Simulation summary

L12 FeNi3 [Pm-3m] by rev-vdW-DF2 → DOS within ~0.2 eV of EF 0.795 states/eV per atom, spin polarization near EF -61.16 %, maximum atom-resolved spin moment 2.828 μB; vs experimental value: ordered moment = 2.97 μB (for Fe, neutron diffraction)
Au2Ti [I4/mmm], biaxially strained by -0.8% in the (001) plane by DFT (LDA) → DOS within ~0.2 eV of EF 0.721 states/eV per atom, average vF 1.679 10⁵ m/s, maximum atom-resolved spin moment 0.000 μB
Cu3Ni2 [C2/m], (001) in-plane biaxial strain of +2.4%, no out-of-plane cell relaxation by DFT-PBE (remark: doubtful) → DOS within ~0.2 eV of EF 0.796 states/eV per atom, strain energy 13.63 meV/atom
ClCuINa [P4/mmm] by revPBE → DOS within ~0.2 eV of EF 0.070 states/eV per atom
ZrTiSe4 [P-4m2] by DFT (LDA) (remark: doubtful) → DOS within ~0.2 eV of EF 0.143 states/eV per atom
Cu2NbTi [P4mm], using the TiMoCu2 cell parameters by DFT (r2SCAN) → DOS within ~0.2 eV of EF 0.544 states/eV per atom, average vF 3.510 10⁵ m/s
NiAsS3 [C2/m] by DFT (LDA) → DOS within ~0.2 eV of EF 0.574 states/eV per atom
ordered Ta0.5Nb0.5Si [R-3m] by WC → DOS within ~0.2 eV of EF 0.646 states/eV per atom, average vF 4.892 10⁵ m/s
C5Hf2Ta3 [R-3m], +1% uniaxial deformation along [1-100] by DFT-PBEsol → DOS within ~0.2 eV of EF 0.256 states/eV per atom, strain energy 1.647 meV/atom, uniaxial stress (+ tensile, − compressive) 4.989 GPa
cobalt disilicide [P-3m1] by SCAN → DOS within ~0.2 eV of EF 0.524 states/eV per atom
cubic Laves phase HfV2, biaxially strained by -2% in the (001) plane by DFT (LDA) → DOS within ~0.2 eV of EF 1.942 states/eV per atom
SRO [I4/mcm], biaxially strained by -2% in the (001) plane by DFT (r2SCAN) → DOS within ~0.2 eV of EF 0.249 states/eV per atom, spin polarization near EF -84.52 %, maximum atom-resolved spin moment 1.434 μB, strain energy 10.51 meV/atom, ⟨σ∥⟩ (tension positive) -6.681 GPa; vs experimental value: unstrained SrRuO3 (Pnma): ordered moment = 1.4 μB (for Ru, neutron powder diffraction)
CuInO2 [P3m1] by DFT-PBE → DOS within ~0.2 eV of EF 0.451 states/eV per atom, average vF 1.878 10⁵ m/s
InSe2Ta [P-6m2], using the TaInS2 cell parameters by DFT-PBE → DOS within ~0.2 eV of EF 0.309 states/eV per atom, average vF 4.565 10⁵ m/s, isotropically averaged Drude plasma energy 2.888 eV, in-plane Drude plasma frequency 2.990 eV, free-carrier plasma energy in the c direction 2.673 eV, product of resistivity and electron mean free path, averaged over directions 29.56 10⁻¹⁶ Ω m²
platinum diantimonide [I4/mmm] by PBE+D3(BJ) → DOS within ~0.2 eV of EF 0.436 states/eV per atom, average vF 7.488 10⁵ m/s
Co2Fe2Ni [R3m], +1.5% strain along [11-20], no Poisson relaxation by DFT-PBEsol (remark: doubtful) → DOS within ~0.2 eV of EF 1.036 states/eV per atom
BiPb [R-3m] by DFT (LDA) (remark: doubtful) → DOS within ~0.2 eV of EF 0.657 states/eV per atom
MnScVZr [Pmmm], shear strain of +2.25% between the [100] and [010] directions by DFT-PBEsol (remark: not the ground state) → DOS within ~0.2 eV of EF 1.404 states/eV per atom, average vF 2.358 10⁵ m/s, spin polarization near EF -33.53 %, maximum atom-resolved spin moment 1.733 μB, strain energy 0.951 meV/atom, shear stress σs 0.850 GPa
Fe7Co [Im-3m] by DFT (LDA) → DOS within ~0.2 eV of EF 0.993 states/eV per atom, spin polarization near EF 23.21 %, maximum atom-resolved spin moment 2.150 μB
C2Mn6PtRu [P4/mmm] by DFT (r2SCAN) → DOS within ~0.2 eV of EF 0.720 states/eV per atom, spin polarization near EF 47.00 %, maximum atom-resolved spin moment 3.341 μB
Fe5Ni [Cmmm], biaxially strained by +1.5% in the (001) plane by PW91 → DOS within ~0.2 eV of EF 0.847 states/eV per atom, spin polarization near EF -55.43 %, maximum atom-resolved spin moment 2.682 μB
AgBa3N [P6_3/mmc] by optB88-vdW (remark: doubtful) → DOS within ~0.2 eV of EF 0.737 states/eV per atom
δ-niobium mononitride by r2SCAN+SOC → DOS within ~0.2 eV of EF 0.447 states/eV per atom, average vF 8.595 10⁵ m/s
B4Fe3Pt [Imm2] by DFT-PBEsol → DOS within ~0.2 eV of EF 0.614 states/eV per atom, spin polarization near EF -60.88 %, maximum atom-resolved spin moment 1.276 μB
ordered PtGe0.5Si0.5 [Pmc2_1], biaxially strained by +2% in the (001) plane by DFT-PBEsol → DOS within ~0.2 eV of EF 0.256 states/eV per atom, strain energy 9.697 meV/atom, ⟨σ∥⟩ (tension positive) 4.845 GPa
MoNi4 [I4/m], +1.5% biaxial strain in the (001) plane by DFT-PBE → DOS within ~0.2 eV of EF 1.045 states/eV per atom, strain energy 3.460 meV/atom, ⟨σ∥⟩ (tension positive) 3.339 GPa
AlB2-type niobium diboride [P6/mmm], +1.5% uniaxial deformation along [1-100] by SCAN → DOS within ~0.2 eV of EF 0.329 states/eV per atom, average vF 8.343 10⁵ m/s, strain energy 3.517 meV/atom, uniaxial stress (+ tensile, − compressive) 7.670 GPa
MgNiZn [Imma], -2.25% strain along [100], no Poisson relaxation by DFT-PBE → DOS within ~0.2 eV of EF 0.422 states/eV per atom
molybdenum monocarbide [Cmcm] by DFT-PBEsol → DOS within ~0.2 eV of EF 0.507 states/eV per atom, average vF 5.811 10⁵ m/s
dinickel germanide [P6_3/mmc] by LAK → DOS within ~0.2 eV of EF 0.592 states/eV per atom
Si2TaTi [Immm] by MS2 → DOS within ~0.2 eV of EF 0.438 states/eV per atom, average vF 5.665 10⁵ m/s
Al2NiRu [Fm-3m] by DFT-PBE → DOS within ~0.2 eV of EF 0.410 states/eV per atom, average vF 4.419 10⁵ m/s